Calculated properties

formula, symmetry, system, method, remark, volume per atom [Å3/atom], observed
In3Ga2P4As, I-4m2, at 6 GPa, PET-OMAD-S+D3(BJ) (machine-learned potential), -, 21.5, -
Pb₂Mg₃S₄Se, #160, -, PET-MAD-S 1.6 (machine-learned potential), -, 27.7, -
W₃Pd₂, #139, -, PET-OMAD-S (machine-learned potential), -, 15.1, -
ordered Ga₀.₆Al₀.₄As, #119, (001)-plane biaxial strain: +2%, GFN1-xTB (tight binding), -, 23.4, -
ordered Cs₀.₅Rb₁.₅PbSn, #6, -, DFT-PBEsol, -, 42.5, -
Cd₂Pb₃S₃Se₂, #44, -, DFT-PBEsol, -, 31.9, -
MgIrAgIn, #215, -, DFT-PBEsol, -, 16.8, -
WMoRuNi, #25, uniaxial strain ∥ [010]: +1.6%, AM05, -, 13.8, -
C₁₀H₁₆N₂O₂, #2, at 1.5 gigapascals, rVV10, -, 7.4, "C10H16N2O2 (P-1) at ambient pressure: volume = 8.25 Å³/atom (150 K, diffraction)"
CSi₇, #115, uniaxial strain ∥ [110]: -3%, GFN1-xTB (tight binding), -, 18.6, -
Zr₃GeAs, #63, -, DFT-PBEsol, -, 20.5, -
Sc₂N, #186, -, DFT-PBEsol, -, 15.7, -
Hf₂Co₆B, #225, (001)-plane biaxial strain: +1.5%, DFT-PBEsol, -, 11.6, -
ZrNi₂In₅, #139, (001)-plane biaxial strain: +1%, PET-MAD-S 1.6 (machine-learned potential), -, 18.9, -
In₅GaAs₄Sb₂, #156, -, DFT-r2SCAN, -, 29.7, -
Nb₈Co₄SnSb₃, #8, (100)-plane biaxial strain: -1.2%, DFT-r2SCAN, -, 17.3, -
AgCr₄MnSe₈, #216, -, PET-OMat-S (machine-learned potential), -, 21.7, -
SrLi₂InGe, #107, -, BEEF-vdW, -, 24.4, -
Fe3Mn2Pt4Ni3, P2/m, -, DFT-PBEsol, not the ground state, 12.7, -
Zr₂Mo₃Ni, #166, -, SevenNet-l3i5 (machine-learned potential), -, 17.5, -
Ti3W5, Im-3m, -, DFT-r2SCAN, -, 15.8, -
Ti₈Ru₃Cu₅, #99, -, MACE-MPA-0 (machine-learned potential), -, 14.6, -
BaSrZrTaO₆, #131, -, SevenNet-0 (machine-learned potential), -, 14.4, -
HfCdMg2, P4/mmm, -, DFT-r2SCAN, -, 20.9, -